AuPSeS (space group P1, no. 1) was studied in HSE06+D3(BJ), where its mean atomic volume equals 21.4 Å³ per atom. CsNa2BiBr6 (space group R3) was studied in GGA-PBEsol, where its mean atomic volume equals 34.8 Å³ per atom. Measurements on unstrained PbO2 (Pbcn) find a volume of 13.49 Å³/atom (diffraction). Within SCAN, alpha-lead dioxide (uniaxially strained by -0.5% along [100]) is found to have a mean atomic volume of 13.8 Å³ per atom. Nb₂Ru (space group I4/mmm, no. 139) was studied in BEEF-vdW, where its mean atomic volume equals 16.8 Å³ per atom. MgVRu₂ (space group P4/mmm, no. 123) was studied in MS-PBEl, where its mean atomic volume equals 14.2 Å³ per atom. Within GGA-PBEsol, In₂PbI₆ (space group R3, no. 146) is found to have a mean atomic volume of 40.2 Å³ per atom. Measurements on unstrained Nb3Au2 (I4/mmm) find a volume of 17.34 Å³/atom (diffraction). Nb₃Au₂ (space group I4/mmm, no. 139) (uniaxially strained by +1.5% along [100]) was studied in HSE, where its mean atomic volume equals 17.6 Å³ per atom. Within GGA-PBEsol, HfWSi (space group P4/nmm, no. 129) is found to have a mean atomic volume of 16.6 Å³ per atom.